Calculated properties

We ran GW (G0W0 from PBE) on 1T-HfSe2 [P-3m1] (+1.2% shear strain between [11-20] and [0001]) and found that its calculated band gap is 0.8 eV. When unstrained HfSe2 (1T octahedral layered, P-3m1) is measured, the band gap is 1.13 eV.
When Cu4Cd4AsP3 [P-43m] is calculated with PBE, the density is 6.443 g/cm³, the mean distance to the nearest neighbour is 2.604 Å, the lattice constant a is 6.079 Å and the mean distance from the Cd site to its 10 nearest neighbours is 2.878 Å.
We ran PBE+D3(BJ) on ordered Mg$_{0.5}$Hg$_{0.5}$I$_2$ [P-4m2, no. 115] and found that its density is 5.075 g/cm³, its mean distance to the nearest neighbour is 2.793 Å, its lattice constant c is 12.61 Å and its mean distance from the I site to its 2 nearest neighbours is 2.793 Å.
When LaAgOS [I-4m2] is calculated with PBE, the volume is 21 Å³ per atom. Measurements on LaAgOS (P4/nmm) find a volume of 18.74 Å³/atom (diffraction).
When CoPd2NiGe4 [Pm] (at 9 GPa) is calculated with LDA, the density of states within about 0.2 eV of the Fermi level is 0.291 states/eV per atom.
We ran r²SCAN+D3(BJ) on 2H-GaP and found that its hole mass (harmonic mean over directions) is 0.269 m_e. In the lab, GaP (phase not stated) shows a hole mass of 0.6 m_e (4 K).
When MgSi$_2$ [R-3m, no. 166] is calculated with CHGNet 0.3.0 (machine-learned potential), the volume is 19 Å³ per atom.
When W3MoS8 [P-6m2] (at 6 GPa) is calculated with PBE+D3(BJ), the hole mass (harmonic mean over directions) is 0.520 m_e.